Computed values

| formula | space group | case | functional | remark | result | observed |
|---|---|---|---|---|---|---|
| magnesium ruthenium oxide (MgRu₂O₆) | #136 | - | Boltzmann equation in the hybrid HSE06 | without scattering by spins | ratio of κ_L along the most conductive direction to that along the least conductive at 300 K (Boltzmann transport, HSE06) 1.23; κ_L along the lowest-κ direction at 300 K (HSE06, BTE) 18.19 W/mK; average lattice thermal conductivity at 300 K (HSE06) 19.59 W/mK | - |
| strontium bismuth oxide (Sr₂Bi₂O₅) | #62 | (100) face | r2SCAN meta-GGA | - | ionization potential 5.20 eV | - |
| W₅Al₃ intermetallic | #123 | (111) face | r2SCAN meta-GGA | - | electron work function 4.79 eV | - |
| Cs2KGaOS2 | P21/c | temperature: 300 | Boltzmann equation in the hybrid HSE06 | - | average phonon broadening relative to mode frequency at 300 K from the BTE with the HSE06 hybrid functional 8.74 % | - |
| four-layer hexagonal BaRuO₃ | - | - | r2SCAN meta-GGA | - | largest atomic magnetic moment 0.94 μB; μ_0M 0.00 T; abs(P(E_F)) 0.00 %; E(lowest non-FM order) − E(FM) -9 meV per magnetic atom | BaRuO3 (3C cubic perovskite, Pm-3m): saturation moment per atom 0.16 μB |
| tungsten rhenium carbide (W₂ReC₃) | #190 | - | DFT (PBEsol) | - | K_0 423 GPa | - |
| Li₆TeS₂ | #164 | - | HSE06+D3 | - | theoretical min. direct gap 3.64 eV; density ρ 2.66 g/cm^3; energy relative to competing phases 39 meV/atom | - |
| W₄PCl₁₁ | #12 | - | r2SCAN+U+rVV10 | - | K_0 17 GPa | - |